Calculated properties

Crystal  Space group  measured  Functional  Result
BiCu3O8Se2Cl francisite  -  -  r²SCAN+U+rVV10  energy separation between the spin-up and spin-down valence band maxima 0.02 eV; energy separation between the spin-up and spin-down conduction band minima 1.85 eV
Ir5NbTi2  Pbam  -  r2SCAN meta-GGA  unscreened plasma frequency 3.59 eV; square root of the mean-square Fermi velocity 3.73 ×10⁵ m/s; ρ·λ 15.6 ×10⁻¹⁶ Ω m²; minimum plasma frequency 3.03 eV; max. plasma freq. 4.17 eV; product of resistivity and electron mean free path along the most favourable axis 11.6 ×10⁻¹⁶ Ω m²
In5Ga2Sn4  P2/m  -  r2SCAN meta-GGA  (ρλ)_max (worst transport axis) 15.2 ×10⁻¹⁶ Ω m²
ZnRu2Sc3  P4/mmm  -  r2SCAN meta-GGA  unscreened plasma frequency 5.57 eV; square root of the mean-square Fermi velocity 5.72 ×10⁵ m/s; ρ·λ 9.60 ×10⁻¹⁶ Ω m²; minimum plasma frequency 5.55 eV; max. plasma freq. 5.61 eV; product of resistivity and electron mean free path along the most favourable axis 9.13 ×10⁻¹⁶ Ω m²
C14H24Ag2F4O4S4  P-1  -  r²SCAN+rVV10  elastic modulus c24 0.1 GPa; elastic modulus c25 0.3 GPa; elastic modulus c26 2.1 GPa; elastic modulus c34 -4.5 GPa; elastic modulus c35 -1.5 GPa; elastic modulus c36 -0.1 GPa
C12H11ClN4O4  P-1  -  r²SCAN+rVV10 shifted to the HSE06 gap  static refractive index n(0) 1.80; electronic contribution to the dielectric constant 3.25; refractive index at a wavelength of 589 nm 1.87; birefringence Δn at long wavelengths 0.445; birefringence Δn at 589 nm 0.517; Abbe number Vd 16
BaCoGa2  Cmcm  -  r2SCAN meta-GGA  Ba 5p orbital occupancy per atom 5.9; barycentre of the filled part of the Ba 5p band referenced to the Fermi energy -13.86 eV; Co 3d orbital occupancy per atom 7.8; barycentre of the filled part of the Co 3d band referenced to the Fermi energy -2.15 eV; Ga 4s orbital occupancy per atom 1.3; barycentre of the filled part of the Ga 4s band referenced to the Fermi energy -6.27 eV
ThFeBr6  C2/c  -  r²SCAN+U+rVV10  Néel temperature 0.90 K; MFA critical temperature Tc 1.6 K; θCW -3.3 K; magnon bandwidth 0.31 meV
Sn3Ir4La2Sb  P-4m2  -  r2SCAN meta-GGA  real dielectric function ε1(633 nm) 1.5; imaginary part of the dielectric function at 633 nm 16
CrInMgS4  Imma  -  r2SCAN meta-GGA  hole mass along the b-axis 0.48 m0; hole effective mass along c 3.2 m0; hole mass along the a-axis 5.5 m0
AuCuRh2Mg4  R-3m  -  r2SCAN meta-GGA  unscreened plasma frequency 5.81 eV; square root of the mean-square Fermi velocity 6.96 ×10⁵ m/s; ρ·λ 10.8 ×10⁻¹⁶ Ω m²; minimum plasma frequency 5.62 eV; max. plasma freq. 5.91 eV; product of resistivity and electron mean free path along the most favourable axis 10.7 ×10⁻¹⁶ Ω m²
RuV3Ti2  R-3m  -  r2SCAN meta-GGA  D(EF) 0.61 per eV per atom
YMg2Pd3  P4/mmm  -  r2SCAN meta-GGA  interband part of Im ε(ω) at a photon energy of 3 eV 6.1; interband part of Im ε(ω) at a photon energy of 5 eV 5.1
CdRb2GeCl6  Fm-3m  -  r²SCAN+rVV10  Rb 4p orbital occupancy per atom 6.0; occupied Rb 4p band centre relative to the VBM -10.29 eV; Cd 4d orbital occupancy per atom 10; occupied Cd 4d band centre relative to the VBM -8.06 eV; Ge 4s orbital occupancy per atom 1.9; occupied Ge 4s band centre relative to the VBM -5.95 eV
Nb2HfC2  Immm  -  r2SCAN meta-GGA  D(EF) 0.27 per eV per atom
titanium ditelluride  P63mc  TiTe2 (P-3m1): band gap 0 eV (metallic, no gap)  r²SCAN+rVV10  calculated fundamental gap including spin–orbit effects 0.00 eV
W2VNb  F-43m  -  r2SCAN meta-GGA  absorption cross section per unit volume of a small sphere in water from 400 to 700 nm 11 μm²/μm³; absorption cross section per unit volume of a small sphere in water from 700 to 1350 nm 4.8 μm²/μm³
NpTl2GeS4  P2/m  -  r²SCAN+rVV10  electron effective mass m* 4.40 m0
AgBi3O2(PO4)2  P1  -  r²SCAN shifted to the HSE06 gap+SOC  energy at which direct absorption first reaches 1 per micrometre 3.49 eV; calculated energy difference ΔE (absorption onset minus band gap) 0.23 eV; energy at which direct absorption first reaches 10 per micrometre 4.28 eV; direct-transition absorption coefficient α(589 nm) 0.00 per μm; ideal solar cell efficiency for a 0.5 μm thick absorber with direct absorption only 1.3 %
In4LaSr  Imm2  -  r2SCAN meta-GGA  elastic modulus c44 20.4 GPa; elastic modulus c55 28.8 GPa; elastic modulus c66 35.8 GPa
Co4La2Ge3Sb  P4mm  -  r2SCAN meta-GGA  mean net atomic charge of La from Bader analysis 1.52 e; mean net atomic charge of Co from Bader analysis -0.21 e; mean net atomic charge of Ge from Bader analysis -0.54 e; mean net atomic charge of Sb from Bader analysis -0.59 e
NbTiBiO6  P1  -  r2SCAN meta-GGA  elastic modulus c45 -4.3 GPa; elastic modulus c46 6.2 GPa; elastic modulus c56 -6.7 GPa
Zr2ZnF11  C2/c  -  r2SCAN meta-GGA  conduction-band density-of-states effective mass 22 m0; 300 K effective density of conduction-band states NC 2.5e+21 per cm³; energy of the next same-spin conduction band above the lowest conduction band 0.00 eV; effective mass of a hole (m*h) 13 m0; DOS effective mass m*_DOS (holes) 19 m0; effective valence band density of states (300 K) 2.1e+21 per cm³
NbLiRb2Cl6  C2/m  -  r²SCAN+rVV10  energy above the hull (EAH) 21 meV per atom; E_coh per atom 3.80 eV per atom; density 3.16 g/cm3
NiZnSi2O6  C2/c  -  r²SCAN+U shifted to the HSE06 gap  refractive index at 589 nm in a direction 9° from the a axis 1.73; refractive index n along [010] at λ = 589 nm 1.74; refractive index at 589 nm approximately along c* 1.77
Ni2Se3O8  C2/c  -  r²SCAN+U shifted to the HSE06 gap  refractive index at 589 nm in a direction 46° from the a axis 1.90; refractive index n along [010] at λ = 589 nm 1.92; refractive index (589 nm, 35° from c) 2.10
AgMgBa4  P4/mmm  -  r2SCAN meta-GGA  (ρλ)_max (worst transport axis) 139 ×10⁻¹⁶ Ω m²; spin polarization of the current 6 %
Na2Li2PtO4  C2/m  -  r2SCAN meta-GGA  electron m* (∥ b) 0.70 m0; electron m* (∥ c) 0.93 m0; electron effective mass perpendicular to the bc plane 9.0 m0
GaZn2Cu9  P4/mmm  -  r2SCAN meta-GGA  mean net atomic charge of Cu from Bader analysis -0.08 e; mean net atomic charge of Zn from Bader analysis 0.23 e; mean net atomic charge of Ga from Bader analysis 0.25 e
YLi2KCl6  R3  -  r²SCAN+rVV10  hole effective mass mh* in the (001) plane 5.0 m0; hole effective mass along c 20 m0
VNbPaO6  P-31c  -  r²SCAN+U  shortest Nb–O bond length 2.01 angstrom; shortest V–O bond length 2.10 angstrom; shortest Pa–O bond length 2.20 angstrom
LaZrZn2  P4/mmm  -  r2SCAN meta-GGA  unscreened Drude plasma frequency ħω_p 3.55 eV; minimum Drude plasma frequency over polarization directions 2.63 eV; lowest-energy plasmon 12.85 eV; −Re(ε)/Im(ε) at a wavelength of 633 nm 0.01; solar absorptance of an opaque sample 41 %; daylight transmittance of a 10 nm film 22 %